DFT results

formula	space group	system	method	result	experiment
Au2SiTe4	-	(101) film, about 10 Å thick (on the ordered crystal's own axes)	DFT (PBEsol)	lattice parameter along the a axis 5.782 Å; b lattice parameter 13.34 Å; average distance from each atom to its closest neighbor 2.558 Å; vertical height h between the lowest and highest atoms 9.188 Å	-
monoclinic In₅P₃As₂	C2	(100) surface, 4.7 Å film	SevenNet-l3i5+D3(BJ) (machine-learned potential)	surface energy 0.83 J m-2	-
tetragonal CsI₂F	P4/mmm	-	DFT-LDA	volume per atom 35.3 Å3/atom	-
hexagonal Sc₃Pd₂Zn₃	P-62m	neutral point defect Znᵢ, 24-atom cell	DFT (PBEsol)	density of states within about 0.4 eV of the Fermi energy 0.621 states/eV per atom	-
monoclinic Zr₄Ga₂BC	P2/m	-	PET-OMAD-S (machine-learned potential)	volume per atom 16.9 Å3/atom	-
Ta3Sn	Pm-3n	Sb substituting for Ta, 1 in 24	v2-sregTM	density of states within about 0.4 eV of the Fermi energy 0.780 states/eV per atom	-
tetragonal Rh₂InSi	P4/mmm	point defect Sn_In, 1 in 8	DFT (PBEsol)	density of states within about 0.4 eV of the Fermi energy 0.364 states/eV per atom	-
hexagonal Ti₅CuSb₃	P6₃/mcm	point defect Nb_Ti (8-fold site), 1 in 20	DFT (PBEsol)	density of states within about 0.4 eV of the Fermi energy 0.720 states/eV per atom	-
tetragonal Li₂Mg₂BiAs	P-4m2	-	HSE06 hybrid DFT	Hill-averaged shear modulus G_H 30.98 GPa; Hill-averaged Young's modulus 74.65 GPa; Poisson's ratio (Voigt–Reuss–Hill average) 0.205; polycrystalline longitudinal elastic wave velocity v_l 4.421 km s⁻¹; polycrystalline transverse sound velocity 2.693 km s⁻¹; elastic Debye temperature θ_D 314.0 K	-
Ta2Ru	I4/mmm	(001) surface, 19.3 Å film	HSE06 hybrid DFT	calculated electronic band gap 0.00 eV	-
trigonal Ti₆Ta₂Mo	P-3	(11-20) surface, 15.7 Å film	r2SCAN meta-GGA	average distance from each atom to its closest neighbor 2.674 Å; vertical distance between the film's topmost and bottommost nuclei 14.17 Å; min. internuclear distance 2.586 Å	-
monoclinic Sn₃Ge₂SiN₈	Cm	neutral point defect V_N (site 6 of 6), 28-atom cell	r2SCAN meta-GGA	mean radial displacement of the defect's first coordination shell (positive outward) -0.030 Å; largest atomic shift in the host crystal 0.175 Å	-
tetragonal CaRuAsF	P4/nmm	-	DFT (PBEsol)	volume per atom 16.3 Å3/atom	-
tetragonal Sr₂AgSn₅	I4mm	neutral point defect V_Sn (8-fold site), 32-atom cell	r2SCAN meta-GGA	mean radial displacement of the defect's first coordination shell (positive outward) -0.106 Å; largest atomic shift in the host crystal 0.288 Å	-
monoclinic TiCl₂	C2/m	nanosheet, 1 layer	HSE06+D3	valence band maximum below the vacuum level 5.21 eV	-
trigonal SnGeSSe₃	P3m1	neutral point defect Ge_Sn (next to 3 S and 3 Se), 36-atom cell, from the pure elements	r2SCAN+D3(BJ)	ΔE_f 0.82 eV	-
monoclinic CaAgAuSiS₄	C2	-	DFT (PBEsol)	directionally averaged hole effective mass (harmonic mean) 0.366 mₑ; median optical transition energy 5.093 eV	-
trigonal LiYCu₂P₂	P-3m1	(10-10) surface, 3.4 Å film	DFT (PBEsol)	density of states within about 0.2 eV of the Fermi energy 0.348 states/eV per atom	-
tetragonal Pt₉AgCu₂	P4/mmm	neutral point defect Ag_Cu, 48-atom cell, from the pure elements	SevenNet-l3i5 (machine-learned potential)	ΔE_f 0.61 eV	-
orthorhombic RbKAuP	Ama2	neutral point defect Hᵢ, 32-atom cell, from the pure elements	PET-OMat-S (machine-learned potential)	ΔE_f 0.34 eV	-
hexagonal Cd₂ZnS₃	P6₃mc	(10-10) surface, 10.4 Å film	HSE12	E_vac − E_CBM 3.76 eV	-
tetragonal Ta₂Pt	I4/mcm	(100) surface, 12.7 Å film	mTASK	density of states within about 0.2 eV of the Fermi energy 0.790 states/eV per atom	-
orthorhombic RbNa₂AsO₄	I222	-	DFT (PBEsol)	volume per atom 15.7 Å3/atom	-
hexagonal Sr₃AuIn₃Ge₂	P-62m	(10-10) surface, 19.6 Å film	r2SCAN+SOC	work function 2.80 eV	-
tetragonal Zr₅BN₄	I4/m	-	DFT (PBEsol)	density of states within about 0.4 eV of the Fermi energy 0.282 states/eV per atom	-
K2NiF4-type Ca₂SiO₄	-	(100) surface, 5.3 Å film	rigid-ion Morse (force field)	surface energy 1.46 J m-2	-
NbWMo4	Cmm2	(100) surface, 6.3 Å film	r2SCAN meta-GGA	work function 3.86 eV	-
CaAgSb	Pnma	-	DFT (PBEsol)	volume per atom 24.0 Å3/atom	volume 24.75 Å³/atom (diffraction)
rhombohedral FeCo₂Ni₂	R-3m	(0001) surface, 10.1 Å film	r2SCAN meta-GGA	average distance from each atom to its closest neighbor 2.452 Å; vertical distance between the film's topmost and bottommost nuclei 8.115 Å; min. internuclear distance 2.445 Å	-
Sc2Mn2Ga2C	C2/m	(100) surface, 4.3 Å film	r2SCAN+rVV10	net magnetic moment μ 1.09 μ_B/atom	-
triclinic Zn₈InGa₃Mg₄	P-1	-	r2SCAN meta-GGA	crystal density 5.713 g/cc; average distance from each atom to its closest neighbor 2.756 Å; lattice parameter along the a axis 6.377 Å; b lattice parameter 6.518 Å; lattice parameter c 7.408 Å; mean interatomic distance between gallium and its 12 nearest neighbouring atoms 2.883 Å	-
trigonal ZrTi₃Sb₂P₂	P3m1	-	r2SCAN+rVV10	density of states within about 0.4 eV of the Fermi energy 0.413 states/eV per atom	-